Calculated properties

CaIr2In9 [P6/mmm]; r²SCAN; density 8.363 g/cm³; mean distance to the nearest neighbour 2.843 Å; lattice constant a 8.939 Å; lattice constant c 4.183 Å; mean distance from the Ca site to its 20 nearest neighbours 4.025 Å
Pb2SnTiO6 [P4/mmm]; MACE-MPA-0 (machine-learned potential); volume 13 Å³/atom
NaGaGeSe4 [I-4], on the lattice of AgGaGeSe4; GGA-PBEsol; bulk modulus 36 GPa
SrCr2NiF8 [Cmmm]; PBEsol+DMFT; largest lasting moment of a d shell in the paramagnet 3.919 μB; largest instantaneous moment of a d shell 3.948 μB
NbRu4Al3 [P4/mmm]; AM05; calculated band gap 0.0 eV
Cu2ZnO4 [I41/a]; GLLB-SC; calculated band gap 1.3 eV
Hf2FeIr [P4/mmm]; LDA; calculated band gap 0.0 eV
TiPt2Se5Te [P3m1]; LDA; calculated band gap 0.0 eV
spinel ZnGa2O4; HSE; volume 10 Å³/atom
Mg3VNi4 [R-3m]; SevenNet-0 (machine-learned potential); bulk modulus 115 GPa
chalcopyrite AgAlS2 [I-42d], at 3 GPa; r²SCAN; volume 20 Å³/atom [experimental value: AgAlS2 (I-42d) at ambient pressure: volume 20.80 Å³/atom (diffraction)]
Mn3Sn2S2 [R-3m]; HSE; largest spin moment on one atom 3.336 μB